{"formula": "monoclinic TaInO4", "xc": "revTPSS", "calculated bandgap energy [eV]": 3.83}
{"formula": "AlPd3", "sg": "Pm-3m", "xc": "GW (G0W0@PBEsol)", "calculated bandgap energy [eV]": 0.00}
{"formula": "MgGeN2", "sg": "R-3m", "xc": "r2SCAN", "calculated bandgap energy [eV]": 3.03, "experiment": "MgGeN2 (Pna21): band gap = 4.28 eV (film, optical transmittance)"}
{"formula": "Te3SeO8", "sg": "Pm", "xc": "DD-r2SCANH", "calculated bandgap energy [eV]": 5.46}
{"formula": "GaCdCuS3", "sg": "Cm", "case": "+3% biaxial strain in the (001) plane, other dimensions held", "xc": "HLE16", "calculated bandgap energy [eV]": 1.15}
{"formula": "L10 ZnPt", "sg": "P4/mmm", "xc": "LDA", "calculated bandgap energy [eV]": 0.00}
{"formula": "wurtzite SiGe", "sg": "P63mc", "xc": "AM05", "calculated bandgap energy [eV]": 0.41, "experiment": "Si0.5Ge0.5 (alloy, amorphous): optical gap = 1.45 eV (film, hydrogenated a-Si,Ge:H, about 50 at.% Ge, glow discharge, Tauc plot)"}
{"formula": "AlB2-type MnB2", "case": "+1.12% shear strain between [0001] and [11-20]", "xc": "r2SCAN", "calculated bandgap energy [eV]": 0.00, "experiment": "unstrained MnB2 (P6/mmm): band gap = 0 eV (a metal, no gap)"}
{"formula": "In4P2AsSb", "sg": "I-42m", "xc": "r2SCAN", "calculated bandgap energy [eV]": 0.33}
{"formula": "PbSr2GeO4", "sg": "Pmm2", "xc": "PBEsol", "calculated bandgap energy [eV]": 1.09}
{"formula": "Mg4SiGeO8", "sg": "F-43m", "xc": "SCAN", "remark": "doubtful: the pseudopotential, basis or grid may have caused an error", "calculated bandgap energy [eV]": 4.67}
{"formula": "monoclinic beta-MoO3", "xc": "LDA", "calculated bandgap energy [eV]": 1.62, "experiment": "MoO3 (α, orthorhombic): band gap = 3.0 eV (bulk, approximate value)"}
{"formula": "Bi2Sr2Se7", "sg": "Imma", "xc": "rev-vdW-DF2", "calculated bandgap energy [eV]": 0.00}
{"formula": "VSr3O4", "sg": "P2/c", "xc": "HSE06", "calculated bandgap energy [eV]": 3.00}
{"formula": "Al2LuSi2", "sg": "P-3m1", "case": "+1.6% biaxial strain in the (0001) plane, other dimensions held", "xc": "PBEsol", "calculated bandgap energy [eV]": 0.00}
{"formula": "HgZnCd4Se6", "sg": "P1", "xc": "GW (G0W0@r2SCAN)", "calculated bandgap energy [eV]": 1.16}